Crystal; Space group; System; Method; Remark; Volume per atom [Å³ per atom]; observed
intermetallic PtRuAgAl; F-43m; -; GGA-PBEsol; -; 14.6; -
fcc Ca; Fm-3m; -; vdW-DF; -; 41.5; volume = 43.63 Å³/atom (299 K, diffraction)
face-centered tetragonal In; -; -; PET-OMAD-S (machine-learned potential); doubtful; 25.6; volume = 26.14 Å³/atom (diffraction)
NbVCO; P3m1; -; r²SCAN; -; 10.1; -
MoTa2CN2; Amm2; -; GGA-PBE; -; 11.4; -
magnesium mercury oxide MgHgO2; P-4m2; -; MACE-MPA-0 (machine-learned potential); -; 15.0; -
AlB2-type TiB2; P6/mmm; -; GGA-PBEsol; -; 8.4; volume = 8.55 Å³/atom (diffraction)
AlB2-type NbB2; P6/mmm; -; GGA-PBEsol; -; 9.1; -
intermetallic TaW2; P-3m1; -; r²SCAN; -; 16.5; -
Al2BAs3; I-4m2; -1% biaxial strain in the (110) plane; PET-MAD-S 1.6 (machine-learned potential); -; 19.5; -
2H-CuYO2; P63/mmc; -; WC; -; 15.2; -
Zn4TeSe3; P-43m; -; vdW-DF-cx; -; 24.8; -
L10 CuNi; -; -; MACE-MPA-0 (machine-learned potential); -; 11.5; -
Nb2WCN2; P-6m2; -; GGA-PBEsol; -; 10.6; -
cubic BaCl2; Fm-3m; -; PET-OMAD-S (machine-learned potential); -; 31.7; volume = 32.95 Å³/atom (diffraction)
gallium aluminum nitride GaAlN2; P3m1; -; PET-OMat-S (machine-learned potential); -; 11.2; -
hafnium tantalum carbide HfTaC2; P4/mmm; -; r²SCAN; -; 11.7; -
rock-salt ScSe; Fm-3m; -; GGA-PBEsol; -; 19.6; volume = 20.09 Å³/atom (diffraction)
fcc Ir; -; (001) plane strained biaxially by -1.5%; GGA-PBEsol; -; 13.8; unstrained Ir (Fm-3m): volume = 14.15 Å³/atom (diffraction)
lanthanum copper silicide LaCu2Si2; I4/mmm; -; GGA-PBE; -; 17.2; -
zinc blende ZnSe; -; -; GGA-PBE; -; 24.3; volume = 22.76 Å³/atom (diffraction)
intermetallic NaAg2; Fd-3m; -; r²SCAN; -; 20.7; volume = 20.72 Å³/atom (diffraction)
rhombohedral GeTe; -; (0001) plane strained biaxially by +1.2%; PET-OMAD-S (machine-learned potential); -; 26.3; unstrained GeTe (Fm-3m): volume = 26.81 Å³/atom (diffraction)
hexagonal diamond Si; -; (10-10) plane strained biaxially by -3%; r²SCAN; -; 19.2; unstrained Si (Fd-3m): volume = 20.02 Å³/atom (298 K, diffraction)
zinc-blende BP; F-43m; -1.2% uniaxial strain along [111]; GGA-PBE; -; 11.7; unstrained BP (F-43m): volume = 11.68 Å³/atom (diffraction)
Zr3TiO8; C222; -; rigid-ion Morse (force field); -; 13.6; -
TaMo; Pm-3m; -; GGA-PBE; -; 16.9; -
niobium phosphide NbP; I4_1md; at 12 GPa; GGA-PBE; -; 15.2; -
defect chalcopyrite Al2HgSe4; I-4; -; PET-OMAD-S+D3(BJ) (machine-learned potential); -; 24.1; volume = 24.99 Å³/atom (diffraction)
AgCs2SbCl6 double perovskite; -; at 4 GPa; GGA-PBEsol; -; 26.7; AgCs2SbCl6 (Fm-3m) at ambient pressure: volume = 30.32 Å³/atom (213 K, diffraction)
WC-type TaAs; -; -; r²SCAN; -; 17.4; -
B2 AlRh; Pm-3m; -; RPBE; -; 13.8; -